Calculated properties

Crystal & Symmetry & Case & measured & Theory & Remark & Result \\
\hline
orthorhombic Ti$_6$Fe$_5$Al & Immm & - & - & MS-PBEl & - & N(E) within ~0.4 eV of E$_F$ 0.584 states/eV per atom \\
monoclinic Pd$_4$AuNiSn$_4$ & Pm & - & - & r2SCAN meta-GGA & - & bulk elastic modulus 122 GPa \\
monoclinic CmS$_2$ & P2$_1$/m & +1.6% uniaxial strain along [001], other dimensions held & - & MS1 & - & largest local magnetic moment (spin contribution) 6.749 μ_B \\
cubic ZrCu$_3$S$_4$ & P$\bar{4}$3m & - & - & r2SCAN meta-GGA & - & Poisson's ratio (Voigt–Reuss–Hill average) 0.281; speed of sound (longitudinal, polycrystalline) 3.749 km s⁻¹; v$_t$ (polycrystal) 2.069 km s⁻¹; Debye temperature from elastic constants 247.6 K \\
PbH4 & C2/c & at 1 GPa & - & DD-r2SCANH & - & computed E$_g$^dir 6.232 eV \\
Mo3ReS6Te2 & Imm2, no. 44 & - & - & rev-vdW-DF2 & - & heat of formation -0.69 eV atom⁻¹ \\
tetragonal Sc$_2$HfAs$_3$ & I4/mmm & - & - & HSE03 & - & N(E) within ~0.2 eV of E$_F$ 0.235 states/eV per atom \\
monoclinic C$_8$H$_7$SbTe$_2$ & P2$_1$ & -1.5% biaxial strain in the (001) plane & - & HSE06+D3(BJ) & - & computed E$_g$^dir 1.108 eV \\
tetragonal Na$_2$O$_8$IBr & I$\bar{4}$m2 & - & - & DFT-LDA & - & average electron effective mass 0.45 mₑ \\
trigonal SrTlO$_6$I & P312 & - & - & MACE-MPA-0 (machine-learned potential) & - & average volume per atom 16.2 Å3/atom \\
O3-lithium chromite & - & spins ferromagnetic & - & PBE0 & - & computed band-gap energy 4.88 eV \\
Rb2Ga2As2O & C2/m & - & - & HSE06 hybrid DFT & - & threshold energy for strong absorption (10 per micrometer) 2.888 eV; optical reflectance for 589 nm light 23.24 %; n at 589 nm 2.848; imaginary part of the refractive index at 589 nm 0.185; n at 193 nm 1.984; imaginary part of the refractive index at 193 nm 1.764 \\
trigonal CsTlMg$_2$Sb$_2$ & P$\bar{3}$m1 & - & - & MACE-MPA-0 (machine-learned potential) & - & heat of formation -0.36 eV atom⁻¹ \\
tetragonal TiZrCN & P4mm & - & TiZrCN (alloy, Fm-3m): Young's modulus 430 GPa (sound velocity) & PET-OMat-S (machine-learned potential) & - & G$_{VRH}$ 159.9 GPa; Young's modulus (Voigt–Reuss–Hill average) 390.4 GPa; elastic tensor component C$_{11}$ 447.7 GPa; elastic tensor component C$_{12}$ 144.6 GPa; elastic tensor component C$_{13}$ 113.3 GPa; elastic tensor component C$_{33}$ 458.0 GPa \\
Hf2CN4 & P-3m1 & +1% biaxial strain in the (0001) plane & - & r2SCAN meta-GGA & - & computed E$_g$^dir 2.971 eV \\
tetrataenite (FeNi) & - & +2.4% uniaxial strain along [001] & - & PBEsol+SOC & - & computed band-gap energy 0.00 eV \\
orthorhombic Ni$_2$Ag$_6$In & Immm & - & - & MACE-MPA-0 (machine-learned potential) & - & heat of formation 0.11 eV atom⁻¹ \\
Ge5Si8C & R3m & - & - & r2SCAN meta-GGA & - & N(E) within ~0.4 eV of E$_F$ 0.051 states/eV per atom \\
orthorhombic YAu$_4$Ga & Cmmm & on the lattice of YCu4Ga & - & DFT (PBEsol) & - & bulk elastic modulus 428 GPa \\
tetragonal Fe$_2$Ni$_9$Cu & P4/mmm & - & - & DFT (PBEsol) & - & average volume per atom 10.6 Å3/atom \\
tetragonal Mo$_8$Ni & I4/mmm & - & - & MACE-MPA-0 (machine-learned potential) & - & heat of formation 0.09 eV atom⁻¹ \\
triclinic C$_{16}$H$_{12}$N$_8$Se$_2$ & P$\bar{1}$ & at 4.5 GPa & - & rVV10 & doubtful & hole conductivity effective mass (directional harmonic mean) 2.504 mₑ \\
Au5NiSb & P4/mmm & - & - & r2SCAN meta-GGA & - & heat of formation 0.11 eV atom⁻¹ \\
hexagonal Fe$_6$GaGe$_2$ & P$\bar{6}$2m & - & - & DFT (PBEsol) & - & net magnetization 1.35 μ_B/atom \\